DFT results

## zinc-blende tin carbide
PBE0@PBE results
calculated Eg^dir: 2.108 eV

## MnFeOS (#6)
PBE+U results
net spin moment: 0.0 Bohr magnetons per atom

## B3N2P (#8), +2.4% axial strain along [010] at fixed cross-section
GFN1-xTB (tight binding) results
hole eff. mass (directional harmonic avg.): 0.619 mₑ
energy difference ΔE with respect to the unstrained lattice: 7.865 meV per atom
uniaxial normal stress (compression negative): 13.02 GPa

## Zr2SiGe (#31)
PBEsol results
formation energy: -1.0 eV/atom

## Sr2ScNbO6 (#87), +3% strain applied along the [100] axis
LAK results
cell volume per atom: 14 A^3/atom

## WCoPtNi (Pmmm)
WC results
mean density of states in a window of roughly ±0.2 eV centred on EF: 1.312 states/eV per atom

## antimony trichloride (SbCl3) (#148), at a pressure of 1 GPa
r2SCAN+D3(BJ) results
hole eff. mass (directional harmonic avg.): 1.981 mₑ

## Mn2NH (#166), at the lattice parameters of Mn2NF
PBEsol results
net spin moment: 1.5 Bohr magnetons per atom

## WTi3O8 (#12), +0.75% (010) biaxial strain
LDA results
remark: doubtful
cell volume per atom: 10 A^3/atom

## manganese silicon nitride (MnSiN2) (#33), +4.5% shear deformation between [100] and [001]
revPBE results
calculated Eg^dir: 1.838 eV

## KHAs2O6 (P21/c), +1.2% biaxial strain in the (100) plane
PET-OMat-S (machine-learned potential) results
energy difference ΔE with respect to the unstrained lattice: 1.113 meV per atom
mean in-plane stress σ∥ (positive = tensile): 0.631 GPa

## CuAu-ordered AlInAs2 (#115), +2.4% equibiaxial strain in (001), other strain components zero
PBEsol results
hole eff. mass (directional harmonic avg.): 0.075 mₑ
energy difference ΔE with respect to the unstrained lattice: 12.33 meV per atom
mean in-plane stress σ∥ (positive = tensile): 3.095 GPa

## ZrMnSi (#62), antiferromagnetic order between adjacent (010) planes
PBE results
calculated band-gap energy: 0.0 eV

## ZrPI (#156)
HSE06 results
calculated Eg^dir: 2.426 eV

## Rb2CaHfSe4 (C2/m), +3.6% uniaxial strain along [100]
PBE results
energy difference ΔE with respect to the unstrained lattice: 6.060 meV per atom
uniaxial normal stress (compression negative): 1.854 GPa

## GeSb2Se4, sheet, uniaxial strain of +2% in the sheet plane, transverse to the shortest primitive vector
rev-vdW-DF2 results
energy difference ΔE with respect to the unstrained lattice: 1.872 meV per atom
uniaxial stress (tension positive): 1.452 N/m

## CaZnSeTe (#160)
PBEsol results
cell volume per atom: 24 A^3/atom

## VBrCl (Cm), at 2 GPa
PBE0 results
remark: doubtful: differences from other cells or methods may come from unequal k-meshes, smearings or other settings
largest local magnetic moment (spin contribution): 2.433 Bohr magnetons

## FePd2PtNi4 (P4mm)
MACE-MPA-0 (machine-learned potential) results
formation energy: 0.0 eV/atom

## Ta4Fe2C (Fd-3m)
PBE results
cell volume per atom: 14 A^3/atom

## Zr5HfCN5 (#156), -1.5% strain applied along the [1-100] axis
AM05 results
calculated band-gap energy: 0.0 eV

## BiOBr (Pnma), +2.25% biaxial strain in the (001) plane
r2SCAN results
hole eff. mass (directional harmonic avg.): 1.127 mₑ
energy difference ΔE with respect to the unstrained lattice: 5.561 meV per atom
mean in-plane stress σ∥ (positive = tensile): 1.675 GPa

## lithium nitride hydride (Li4NH) (#88), -1% (100) biaxial strain
MACE-MPA-0 (machine-learned potential) results
cell volume per atom: 10 A^3/atom
measured: unstrained Li4NH (I41/a): volume = 9.79 Å³/atom (293 K, diffraction)

## 312 MAX phase Ti3C2Ge, -0.75% (0001) biaxial strain
PBEsol results
cell volume per atom: 12 A^3/atom

## Pb3CdSn2Te6 (#38), -2% (100) biaxial strain
PBE results
d_max from Te to its first coordination shell: 3.294 angstrom
out-of-plane strain normal to (100): 0.329 %

## Ti2NbCN2 (#38), +1% (100) biaxial strain
r2SCAN+rVV10 results
mean density of states in a window of roughly ±0.4 eV centred on EF: 0.376 states/eV per atom

## Li2TaNbO6 (#148)
PBE results
calculated Eg^dir: 3.086 eV

## MoWO6 (P4mm), -3.6% uniaxial strain along [110], other dimensions held
GLLB-SC results
remark: doubtful: the cells may differ in a second way, such as a distortion that only some of them made, so their differences needn't come from the stated change
CBM effective mass: 0.38 mₑ

## Sb2TiAlO6 (Pmm2), at 2.5 GPa
PBEsol results
mean density of states in a window of roughly ±0.2 eV centred on EF: 0.204 states/eV per atom
spin polarization around the Fermi energy: 50.18 %
largest local magnetic moment (spin contribution): 0.505 Bohr magnetons

## ZrVSi2 (#166)
PBE results
minimum optical phonon frequency ω_min at the Γ point (imaginary modes negative): 203.2 cm-1

## NiCo2Al2 (#156)
LDA results
formation energy: -0.3 eV/atom

## Mg4TiSiO8 (#156)
r2SCAN results
crystallographic density Dx: 3.299 g/cm^3
nearest-neighbor distance averaged over all atoms: 1.817 angstrom
unit cell dimension a: 5.966 angstrom
c: 4.918 angstrom
mean bond length between the Ti site and its 4 nearest neighbours: 1.821 angstrom